At the PBEsol level, BaSrHf3S8 (Cm, No. 8) shows a mean atomic volume of 25.6 Å³/atom. According to HSE06, MoRh2Zn (P4/mmm) (remark: without LO-TO splitting) has a highest phonon wavenumber at q = 0 (without LO–TO splitting) of 251 cm-1. At the LDA level, CsClF2 (Pnnm, No. 58) shows an E_form of -1.94 eV per atom. According to WC, LiO (P42/mmc, No. 131) (lattice fixed to that of AgO) has a calculated band gap of 0.00 eV. Experimentally, unstrained LiO (P63/mmc) has an optical gap of 3.0 eV (powder, 295 K, UV/Vis diffuse reflectance). At the PET-OMat-S (machine-learned potential) level, InB3N4 (P-43m) shows a bulk modulus B of 254 GPa. According to r2SCAN, KPN2 (Fd-3m, No. 227) has an E_form of -0.67 eV per atom. According to PBEsol, Sr2CdIn3 (Cm, No. 8) has an E_form of -0.48 eV per atom. According to rVV10, H2As2ZrO6 (P-3, No. 147) has a Hill shear modulus of 28.31 GPa, a Hill-averaged Young's modulus of 66.73 GPa, a single-crystal elastic constant C11 of 94.55 GPa, a single-crystal elastic constant C12 of -3.49 GPa, a single-crystal elastic constant C13 of 26.53 GPa and a single-crystal elastic constant C33 of 36.57 GPa. According to r2SCAN, WMoIrAl (F-43m, No. 216) (remark: without LO-TO splitting) has a highest phonon wavenumber at q = 0 (without LO–TO splitting) of 315 cm-1. At the PBEsol level, Zr3AuGa5 (P-62m, No. 189) shows an electronic DOS in a window of about ±0.2 eV centered on the Fermi energy of 0.809 states/eV per atom, a single-crystal elastic constant C11 of 47.79 GPa, a single-crystal elastic constant C12 of 202.3 GPa, a single-crystal elastic constant C13 of 107.1 GPa, a single-crystal elastic constant C33 of 179.1 GPa and a single-crystal elastic constant C44 of 55.69 GPa. At the PBEsol level, Ga3BP3Sb (Amm2, No. 38) shows a mean atomic volume of 19.5 Å³/atom. According to SevenNet-0 (machine-learned potential), ordered Sr0.25Ba0.75S (R-3m, No. 166) (remark: without LO-TO splitting) has a highest phonon wavenumber at q = 0 (without LO–TO splitting) of 235 cm-1. At the LDA level, YAlSn (P-6m2, No. 187) shows an E_form of -0.50 eV per atom. According to PET-OMat-S (machine-learned potential), KLi2Sb (Fm-3m, No. 225) (remark: without LO-TO splitting) has a highest phonon wavenumber at q = 0 (without LO–TO splitting) of 241 cm-1. According to HSE06, RbZnInBr6 (P312, No. 149) has a Debye temperature from elastic constants of 126.2 K. At the r²SCAN-L level, Lu3GeSe2 (Immm) (on the lattice of Sc3GeSe2) shows an electronic DOS in a window of about ±0.2 eV centered on the Fermi energy of 0.236 states/eV per atom. At the r2SCAN level, Ba2O (P4/nmm, No. 129) shows a mean atomic volume of 41.7 Å³/atom. At the optB88-vdW level, Ca2CdO3 (Immm, No. 71) shows an electron effective mass m* of 0.35 mₑ. At the HSE06 level, Mg2HgO3 (Cmcm, No. 63) (remark: doubtful: it includes the strain energy of another functional's geometry) shows an E_form of -1.76 eV per atom. According to LDA, AuCuSb (F-43m, No. 216) has a mean atomic volume of 19.9 Å³/atom. According to PBE0, GaScInN3 (Imm2) has a calculated minimum vertical band gap of 3.295 eV. According to r2SCAN, Fe2Co2PtNi (P4/mmm, No. 123) has an electronic DOS in a window of about ±0.2 eV centered on the Fermi energy of 0.668 states/eV per atom, a spin polarization near the Fermi level of -62.86 % and a largest single-site spin moment (m_max) of 3.077 Bohr magnetons. According to PBEsol, ordered BeSn0.5Ge0.5P2 (I-4, No. 82) has a mean atomic volume of 18.4 Å³/atom. According to r2SCAN, WSi (P213, No. 198) has a mean atomic volume of 14.4 Å³/atom.